According to DFT-HSE06, ZrHfSi [I4/mmm, tetragonal] (with the lattice vectors of ZrTiSi) has a calculated E_g of 0.00 eV.
According to HSE12s, Mn₅B₂ [C2/c, monoclinic] has a calculated E_g of 0.00 eV.
According to r2SCAN+D3(BJ), AsS [P3̄m1, trigonal] has a calculated E_g of 0.21 eV. As measured, AsS (realgar, P21/c) has a band gap of 2.5 eV.
According to DFT-r2SCAN, ordered SrRhGe₀.₅Si₀.₅ [P4mm, tetragonal] (under biaxial strain of -3% in the (001) plane, other dimensions fixed) has a calculated E_g of 0.00 eV.
At the MS-B86bl level, Sn₃SeTe₂ [I4/mmm, tetragonal] (uniaxial [001] strain of +0.5%) shows a calculated E_g of 0.00 eV.
According to PBEsol+DMFT, MnCo₄Pt [P2/m, monoclinic] (+4.5% [100] uniaxial strain, lateral dimensions fixed) has a calculated E_g of 0.00 eV.
At the HSE03 level, Pt₂Al₃ [P3̄m1, trigonal] (+1.5% [0001]/[11̄00] shear strain) shows a calculated E_g of 0.00 eV.
According to DFT-PBEsol, LaLuO3 [P3m1] (+0.75% uniaxial strain along [11-20]) has a calculated E_g of 4.02 eV. Measurements on unstrained LaLuO3 (perovskite, Pnma) find an optical gap of 5.6 eV.
According to DD-RSH-CAM, KLiZnTe₂ [I4̄m2, tetragonal] has a calculated E_g of 2.84 eV.
At the DFT-HSE06 level, SnSb₃ [Pmm2, orthorhombic] shows a calculated E_g of 0.00 eV.
According to DD-r2SCANH, Sr₃ZnO₄ [Amm2, orthorhombic] (with the lattice vectors of Ba₃ZnO₄) has a calculated E_g of 3.93 eV.
According to DD-RSH-CAM, TlBiS₂ [R3m, rhombohedral] has a calculated E_g of 0.77 eV. Measurements on TlBiS2 (R-3m) find a band gap of 0.4 eV.
According to DFT-HSE06, Hf₂Pt₂GaBi [Fdd2, orthorhombic] has a calculated E_g of 1.14 eV.
According to DFT-PBEsol, LaBi [Pm3̄m, cubic] has a calculated E_g of 0.00 eV. In experiments on LaBi (NaCl type, Fm-3m), the band gap is 0 eV (a metal, no gap).
According to DFT (LDA), RuNiPtGa [F-43m] has a calculated E_g of 0.00 eV.
According to DFT-HSE06, Fe₂NiB [I4̄, tetragonal] (uniaxial [100] strain of +3%) has a calculated E_g of 0.00 eV.
At the DD-r2SCANH level, MgGaSiN₃ [Cc, monoclinic] shows a calculated E_g of 5.68 eV.
At the r2SCAN+D3(BJ) level, AlSbSiS [P3m1] (on the lattice of AlAsSiS) shows a calculated E_g of 0.00 eV.
According to HSE12s, ordered In₀.₅Al₁.₅NP [P3m1, trigonal] (with the lattice vectors of GaAl₃N₂P₂) has a calculated E_g of 0.49 eV.
At the optB88-vdW level, NbHfSTe₃ [P3m1, trigonal] shows a calculated E_g of 0.00 eV.
According to DFT-HSE06, rock salt HfN (+2.4% [111] uniaxial strain, lateral dimensions fixed) has a calculated E_g of 0.00 eV. As measured, unstrained HfN (Fm-3m) has a band gap of 0 eV (a metal, no gap).
At the r2SCAN+D4 level, GaSCl [Amm2] (-0.75% biaxial strain in the (001) plane) shows a calculated E_g of 3.04 eV.
At the DFT-HSE06 level, Ge₂Sb₂Se₅ [P3̄m1, trigonal] shows a calculated E_g of 0.00 eV.
At the SOGGA11-X level, ordered In₀.₄Ga₀.₆As₀.₈Sb₀.₂ [R3m, rhombohedral] shows a calculated E_g of 1.54 eV.
According to DFT-HSE06, Mn4TaNbO9 [P3c1] has a calculated E_g of 3.10 eV.
At the DFT (LDA) level, Sr [Im3̄m, cubic] ((111) biaxial strain, ε = +0.75%) shows a calculated E_g of 0.00 eV. In experiments on unstrained Sr (Fm-3m), the band gap is 0 eV (a metal, no gap).
According to DFT-r2SCAN, HfMoN₂ [P6̄m2, hexagonal] (P = 4 GPa) has a calculated E_g of 0.00 eV.
At the v2-sregTM level, Y₂RuPt₃Si₄ [P4̄m2, tetragonal] shows a calculated E_g of 0.00 eV.
According to MVS, AsSe [Cmc2₁, orthorhombic] (P = 4.5 GPa) has a calculated E_g of 0.00 eV. In the lab, AsSe (amorphous) at ambient pressure shows an optical gap of 2.0 eV (approximate).
According to DFT-PBEsol, zinc blende CaAs has a calculated E_g of 0.00 eV.
According to sX-LDA, Zr₃S₅Se [R3, rhombohedral] has a calculated E_g of 1.20 eV.
According to DFT-PBEsol, Rh₆PdCu [C2/m, monoclinic] (C2/m atomic arrangement with 83% mixed pairs) has a calculated E_g of 0.00 eV.